Calculated properties

With r2SCAN, we obtain for LiPdGa₂ (Fm-3m, #225) (+0.8% biaxial strain in the (001) plane) a volume of 14.3 Å3/atom. In the lab, unstrained LiPdGa2 (Fm-3m) shows a volume of 13.87 Å³/atom (diffraction).
With r2SCAN, we obtain for Ta3Sn (Pm-3m) a density of states within about 0.2 eV of the Fermi energy of 0.914 states/eV per atom.
With MS2, we obtain for a sheet of Mo4Se7S a mh* (harmonic average over directions) of 0.621 m_0.
Calculations on Pd₃Ag₃Sn₂ (Pmm2, #25) with MACE-MPA-0 (machine-learned potential) yield a minimum optical phonon frequency ω_min at the Γ point (imaginary modes negative) of 49.05 cm^-1.
With MACE-MPA-0 (machine-learned potential), we obtain for CaZnO₂ (C2/m, #12) a ΔHf of -2.24 eV/atom.
Calculations on B2 CoAl (Pm-3m, #221) with PBE yield a volume of 11.6 Å3/atom.
Calculations on a sheet of In2Sb2STe5 (on the lattice of Bi2Sb2STe5) with HSE06@PBE (remark: doubtful) yield an electron affinity (EA) of 4.82 eV.
Calculations on InBPSb (R3m, #160) with PBE0@PBE yield a calculated minimum direct band gap of 1.949 eV.
With SevenNet-0 (machine-learned potential), we obtain for Na2FeVO4 (C2/m) a polycrystalline shear modulus in the Voigt-Reuss-Hill approximation of 35.48 GPa and a Hill Young's modulus EH of 95.36 GPa.
Calculations on HfPtS₂Se₂ (Pm, #6) with r2SCAN+rVV10 yield a minimum optical phonon frequency ω_min at the Γ point (imaginary modes negative) of 68.66 cm^-1.
With r2SCAN, we obtain for a two-dimensional structure of ZrS₂ (on the lattice of SnS2) an electron affinity (EA) of 5.26 eV.
With PBE, we obtain for Mo₃W₅N₈ (C2/m, #12) (-1.2% uniaxial strain along [001]) a cell parameter a of 9.927 Å, a unit-cell edge length b of 5.729 Å, a lattice parameter c of 5.698 Å, a crystallographic density Dx of 13.52 g cm⁻³, an average nearest-neighbor distance ⟨dNN⟩ of 2.176 Å and a shortest N–neighbor distance in the first coordination shell of 2.169 Å.
With PET-OMat-S (machine-learned potential), we obtain for Mo3InTe3 (P63/m) (+1% biaxial strain in the (11-20) plane) a volume of 26.9 Å3/atom.
With PBE+rVV10L, we obtain for BAlP₂ (P-4m2, #115) a calculated bandgap of 0.58 eV.
With PET-OMat-S+D3(BJ) (machine-learned potential), we obtain for Ga₂TeSe (R3m, #160) a volume of 27.0 Å3/atom.
Calculations on Ni₂HgSn (P6mm, #183) with PET-OMat-S (machine-learned potential) yield a volume of 17.6 Å3/atom.
Calculations on Al₂AsSb (R3m, #160) (-1% biaxial strain in the (11-20) plane) with PBEsol+D3(BJ) yield a ΔE vs. the undeformed cell of 1.957 meV per atom and a mean biaxial stress (tension positive) of -1.309 GPa.
With PBE, we obtain for sphalerite-type CdTe (remark: doubtful) a static relative permittivity of 13.2. When it is measured, the static permittivity is 10.2 (zincblende, 300 K).
With PBE, we obtain for Au₃AgSn₄ (R3, #146) (+1% biaxial strain in the (0001) plane) a density of states within about 0.2 eV of the Fermi energy of 0.460 states/eV per atom, a ΔE vs. the undeformed cell of 0.945 meV per atom and a mean biaxial stress (tension positive) of 0.669 GPa.
Calculations on D03 Ni₃Sn with r2SCAN yield a ΔHf of -0.08 eV/atom. In the lab, Ni3Sn (P63/mmc) shows a formation enthalpy of -93.8 kJ/mol.
With PBE, we obtain for Pb₂MgSe₂Te (P-3m1, #164) (+0.8% uniaxial strain along [0001]) a volume of 28.6 Å3/atom.
Calculations on Pb₄Mg₄S₇Se (Cm, #8) (+1% biaxial strain in the (100) plane) with CHGNet 0.3.0 (machine-learned potential) (remark: doubtful: it relaxed to a cell whose proportions differ from the given one's by over 8%) yield a ΔE vs. the undeformed cell of 0.264 meV per atom and a mean biaxial stress (tension positive) of 0.172 GPa.
Calculations on Hf₄TiO₁₀ (C2/m, #12) with PBE (remark: doubtful) yield an effective mass of electrons of 2.66 m_0.
With PBE+D3(BJ), we obtain for Na₃HI₂ (P4/mmm, #123) a volume of 30.8 Å3/atom.